DFT results

We ran LDA on In5GaAl2O12 in P1 and found that its me* is 0.22 m0. We ran vdW-DF2 on Cl4 F1 Li5 in R-3m and found that its directional harmonic mean hole mass ⟨1/mh*⟩⁻¹ is 1.607 m0. When Bi1 Cs2 Rb1 in Fm-3m is calculated with LDA (remark: without LO-TO splitting), the highest optical phonon frequency at Γ is 69 1/cm. We ran HSE06 on P2 Sr1 Zn2 in I4/mmm and found that its theoretical energy gap is 0.9 eV. Measurements on P2 Sr1 Zn2 (P-3m1) find a band gap of 1.7 eV (powder, diffuse reflectance). When TiGaSi in Cmcm (+2.4% biaxial strain in the (001) plane, other dimensions held) is calculated with r2SCAN, the mean NN distance is 2.570 angstrom, the minimum first-shell coordination distance d_min of Ga is 2.600 angstrom and the maximum first-shell bond length around gallium is 3.225 angstrom. When TaNiCu in P-6m2 is calculated with r2SCAN+rVV10, the resistivity–mean free path product in the basal plane is 8.789 10⁻¹⁶ Ω m² and the ρλ along the c-axis is 6.433 10⁻¹⁶ Ω m². We ran SCAN+rVV10 on V2Pd in Fd-3m and found that its ΔEf is -0.1 eV/atom. When Cd2 Mg3 Rh1 in P4/mmm is calculated with LDA (remark: without LO-TO splitting), the highest optical phonon frequency at Γ is 342 1/cm.